Simulation summary

According to DFT-PBE, ordered Si0.5Ge0.5 (#194) has an enthalpy of formation of 0.4 eV per atom. At the DFT-PBEsol level, BaCd2O3 (#65) (at 2 GPa) shows an a-axis length of 4.482 Å, a b lattice parameter of 12.78 Å, a unit-cell parameter c of 3.565 Å, a mass per unit volume of 6.672 g/cc, an average nearest-neighbor distance of 2.246 Å and an average first-shell bond length around the O site of 2.193 Å. According to rev-vdW-DF2, ordered SnSe0.875Te0.125 (#12) (remark: doubtful: it includes the strain energy of another functional's geometry) has an enthalpy of formation of -0.5 eV per atom. At the DFT-PBEsol level, LaYAl2O6 (#121) shows a calculated energy gap of 3.5 eV. At the DFT-PBE level, forsterite (Mg2SiO4) (at 6 GPa) shows a calculated energy gap of 5.1 eV. As measured, Mg2SiO4 (forsterite, Pnma) at ambient pressure has an optical gap of 7.5 eV (single crystal, onset of absorption, possibly excitonic, band gap may be higher, optical transmission). At the revPBE+D3 level, SnCuO2 (P4mm) shows a density of electronic states g(E) within roughly 0.2 eV on either side of the Fermi level of 0.396 states/eV per atom and a Fermi velocity averaged over the Fermi surface of 3.482 10⁵ m/s. At the PBE0@PBE level, SnGeO4 (Cmmm) (+1% biaxial strain in the (001) plane) shows a calculated Eg (direct) of 3.376 eV. At the DFT-PBEsol level, Pt5SnPb (#123) shows a density of electronic states g(E) within roughly 0.2 eV on either side of the Fermi level of 0.278 states/eV per atom. According to DFT (LDA), Sn3GeSi2N8 (Imm2) (+1.12% shear strain between [001] and [010]) has a CBM effective mass of 0.19 mₑ. At the MACE-MPA-0 (machine-learned potential) level, NdB6 (Pm-3m) shows an enthalpy of formation of -0.5 eV per atom. When it is measured, the formation enthalpy is -327 kJ/mol, or -0.484 eV per atom (at 298 K). At the DFT-PBE level, PtNi3SiGe3 (Pm) (+1.6% biaxial strain in the (001) plane) shows an average volume per atom of 15 Å^3/atom. At the DFT-PBEsol level, Ga2CS (#156) shows an enthalpy of formation of -0.1 eV per atom. At the DFT-PBE level, CuAu-type NiPt shows a density of electronic states g(E) within roughly 0.2 eV on either side of the Fermi level of 1.473 states/eV per atom, a Fermi velocity averaged over the Fermi surface of 3.271 10⁵ m/s, a spin polarisation of the electronic states near the Fermi level of -52.83 % and a largest single-site spin moment (m_max) of 0.711 μB. Experiment gives Ni0.5Pt0.5 (alloy, Fm-3m) an ordered moment of 0.28 μB (for Ni, magnetic diffuse neutron scattering). According to PBE0@PBE, a 2D sheet of WS2 (uniaxially strained by +1.5% along a shortest lattice vector) has a calculated Eg (direct) of 2.877 eV. According to hybrid DFT (HSE06), ScInGa2O6 (#146) ((0001) biaxial strain, ε = +3%) has a calculated Eg (direct) of 3.676 eV. At the DFT-PBEsol level, ordered Hf0.6Zr0.4C (#166) (+3.6% shear deformation between [0001] and [1-100]) shows a calculated energy gap of 0.0 eV. At the EAM (force field) level, TiMo6Al (#200) (ε_[111] = -1.5%, uniaxial) shows an average volume per atom of 16 Å^3/atom. At the DFT-PBEsol level, ordered Ga0.5Al0.25In0.25As0.75Sb0.25 (#25) ((010) biaxial strain, ε = -4.5%) shows a density of electronic states g(E) within roughly 0.2 eV on either side of the Fermi level of 0.095 states/eV per atom and a mean in-plane stress σ∥ (positive = tensile) of -4.994 GPa. At the revPBE level, ordered Ge1.5Si1.5N4 (#166) shows a calculated Eg (direct) of 2.854 eV. According to DFT-PBE, Nb4AlC3 (P63/mmc) (-0.75% uniaxial strain along [1-100]) has a density of electronic states g(E) within roughly 0.4 eV on either side of the Fermi level of 0.284 states/eV per atom. According to DFT-PBEsol, GeSi2 (I-4m2) has a harmonic mean of the directional hole effective masses of 0.175 mₑ. According to DFT-PBEsol, CsV2P2 (#139) has an average volume per atom of 22 Å^3/atom. At the DFT-PBE level, SnSi5 (#44) shows a mass per unit volume of 3.173 g/cc, an average nearest-neighbor distance of 2.401 Å, an a-axis length of 3.991 Å, a b lattice parameter of 11.98 Å, a unit-cell parameter c of 5.672 Å and a mean bond length between the Sn site and its 4 nearest neighbours of 2.594 Å. According to PET-OMAD-S (machine-learned potential), MgGeN2 (#156) ((0001) biaxial strain, ε = +1%) has an E_strained − E_unstrained of 2.230 meV/atom and a mean in-plane stress σ∥ (positive = tensile) of 2.897 GPa.